Cu7Cd4As (Pnnm): theory against experiment

### Volume
| source | value | notes |
|---|---|---|
| lab | 14.93 Å³/atom | 293 K, diffraction |
| DFT (r2SCAN) | 14.81 Å³/atom | calculated |